DFT results

Formula, Symmetry, Case, measured, Theory, Result
cesium potassium telluride (CsKTe), "R-3m, No. 166", -, -, r²SCAN+D4, electron effective mass 0.33 electron masses
Mg2SiO4, "P-3m1, No. 164", -, "Mg2SiO4 (forsterite, Pnma): band gap 8.4 eV (single crystal)", r²SCAN+D3(BJ), calculated smallest direct gap 5.722 eV
ordered Ga2.5Al1.5N3As, "P3m1, No. 156", -, -, MACE-MPA-0 (machine-learned potential), volume 13.7 Å³ per atom
TiO2-II, "Pbcn, No. 60", -, "TiO2 (Pbcn): band gap 3.18 eV (powder, nanostructure, valence-loss EELS and UV-VIS diffuse reflectance)", HSE06, calculated band gap 4.19 eV
Nb5Ru intermetallic, "Cmmm, No. 65", -, -, HISS, volume 16.9 Å³ per atom
Ti2Si3C5, "R3m, No. 160", -, -, HSE06, calculated band gap 1.69 eV
BiGa2Rh4Ta4Sb, "I-4, No. 82", -, -, r²SCAN+rVV10, calculated smallest direct gap 1.002 eV
InGa5P5Sb, P3m1, on the lattice of InGa5As5Sb, -, HISS, calculated smallest direct gap 0.507 eV